{"compound": "Mn3Ge", "space_group": "P63/mmc", "system": "[1-100] axis strained uniaxially by +0.8%", "method": "SevenNet-0 (machine-learned potential)", "cell volume per atom [A^3/atom]": 12.1}
{"compound": "Cd3Be2Se4Te", "space_group": "R3m", "system": "[0001] axis strained uniaxially by +2%", "method": "r²SCAN", "cell volume per atom [A^3/atom]": 25.4}
{"compound": "Mo8Al", "space_group": "C2/m", "method": "r²SCAN", "cell volume per atom [A^3/atom]": 15.6}
{"compound": "YScZn6", "space_group": "P4/mmm", "method": "DFT-LDA", "cell volume per atom [A^3/atom]": 16.6}
{"compound": "HfGeO4", "space_group": "Cmmm", "method": "r²SCAN", "cell volume per atom [A^3/atom]": 11.0, "expt.": "HfGeO4 (I41/a): volume 10.34 Å³/atom (diffraction)"}
{"compound": "A15 Ta3Sb", "method": "GGA-PBEsol", "cell volume per atom [A^3/atom]": 18.0, "expt.": "volume 18.24 Å³/atom (diffraction)"}
{"compound": "AsSbSeTe2", "space_group": "C2", "system": "1 GPa", "method": "PET-MAD-S 1.6 (machine-learned potential)", "remark": "doubtful: it relaxed to a cell whose proportions differ from the given one's by over 8%", "cell volume per atom [A^3/atom]": 31.8}
{"compound": "WMo3Se8", "space_group": "P-6m2", "system": "-1% biaxial strain in the (0001) plane", "method": "GFN1-xTB (tight binding)", "remark": "doubtful: it relaxed to a cell whose proportions differ from the given one's by over 8%", "cell volume per atom [A^3/atom]": 19.4}
{"compound": "Mn3Co13", "space_group": "Cmm2", "method": "GGA-PBEsol", "remark": "doubtful", "cell volume per atom [A^3/atom]": 10.1}
{"compound": "Ga3Al5Sb7As", "space_group": "R3m", "method": "MACE-MPA-0 (machine-learned potential)", "cell volume per atom [A^3/atom]": 29.0}
{"compound": "Ir3AlCu2", "space_group": "P4mm", "method": "r²SCAN", "cell volume per atom [A^3/atom]": 13.3}
{"compound": "VAl2Mo2C5", "space_group": "R3m", "method": "GGA-PBEsol", "cell volume per atom [A^3/atom]": 9.6}